crystal & space group & method & shear modulus [GPa] & Young's modulus [GPa] & expt. \\
\hline
half-Heusler ZrIrAs & - & r²SCAN & 68 & 179 & - \\
ZnPd$_{3}$O$_{7}$ & Pnma, orthorhombic & r²SCAN & 31 & 84 & - \\
GeV$_{2}$O$_{7}$ & C2/c, monoclinic & r2SCAN+U & 93 & 236 & - \\
Sc4SnSb3 & Pm-3m & r2SCAN+rVV10 & 32 & 84 & - \\
CrB$_{2}$ & P6$_{3}$/mmc, hexagonal & r²SCAN & 235 & 549 & CrB2 (P6/mmm): shear modulus 175 GPa (single crystal, 300 K, rectangular parallelepiped resonance), Young's modulus 540 GPa \\
InSiPS & P6$_{3}$mc, hexagonal & r2SCAN+rVV10 & 24 & 59 & - \\
MgPt$_{2}$Ga$_{2}$ & P$\bar{3}$m1, trigonal & r2SCAN+rVV10 & 43.7 & 118 & - \\
PtS$_{2}$ & Fd$\bar{3}$m, cubic & r2SCAN+rVV10 & 31 & 79 & - \\
RhTa$_{13}$O$_{34}$ & P$\bar{1}$, triclinic & r2SCAN+rVV10 & 91 & 232 & - \\
rhombohedral Sr₂AuTe (strontium gold telluride) & R-3m & r2SCAN+rVV10 & 17 & 43 & - \\
DyZnGa & P6$_{3}$mc, hexagonal & r²SCAN & 65 & 155 & - \\
ZnN$_{4}$H$_{8}$Cl$_{2}$ & C2/m, monoclinic & r2SCAN+rVV10 & 17 & 44 & - \\
WSBr & F-43m & r2SCAN+rVV10 & 43 & 107 & - \\
IrPS & Pmn2$_{1}$, orthorhombic & r²SCAN & 119 & 297 & - \\
Ge$_{9}$Si & Imm2, orthorhombic & r²SCAN & 57 & 136 & - \\
Sb2TeSe2 & Pnma & r2SCAN+D4 & 10 & 26 & - \\
CaY$_{2}$Cu$_{15}$ & P6/mmm, hexagonal & r²SCAN & 47 & 125 & - \\
Mn3Fe4Co8Ga & P4/mmm & r²SCAN & 119 & 297 & - \\
GdBiFe$_{2}$O$_{6}$ & P2$_{1}$/m, monoclinic & r²SCAN & 78 & 205 & - \\
Ta$_{2}$FeNi$_{4}$ & C2/m, monoclinic & r²SCAN & 86 & 227 & - \\
Ba$_{4}$As$_{3}$ & I$\bar{4}$3d, cubic & r2SCAN+rVV10 & 15 & 40 & - \\
BeSiP$_{2}$ & P$\bar{4}$m2, tetragonal & r²SCAN & 77 & 185 & - \\
LiAgIn$_{2}$Se$_{4}$ & I$\bar{4}$, tetragonal & r²SCAN & 14 & 38 & - \\
AlGeF5 & P212121 & r²SCAN & 23 & 54 & - \\
BaGa$_{2}$O$_{4}$ & P6$_{3}$, hexagonal & r²SCAN & 36 & 94 & - \\
ZnPt3O7 & P63 & r²SCAN & 35.9 & 94.1 & - \\
LaNi$_{3}$O$_{6}$ & C2/m, monoclinic & r2SCAN+U & 62 & 160 & - \\
Sc2Ru3Si & P63/mmc & r²SCAN & 60 & 163 & - \\
Hf$_{3}$SnO$_{8}$ & Immm, orthorhombic & r²SCAN & 105 & 271 & - \\
CuAlGe$_{2}$P$_{4}$ & I$\bar{4}$, tetragonal & r2SCAN+rVV10 & 58 & 144 & - \\
Li$_{2}$Ca$_{8}$O$_{9}$ & P$\bar{3}$m1, trigonal & r²SCAN & 81 & 195 & - \\
TlBa$_{2}$Cd$_{2}$V$_{3}$O$_{12}$ & I4$_{1}$/acd, tetragonal & r²SCAN & 34 & 91 & - \\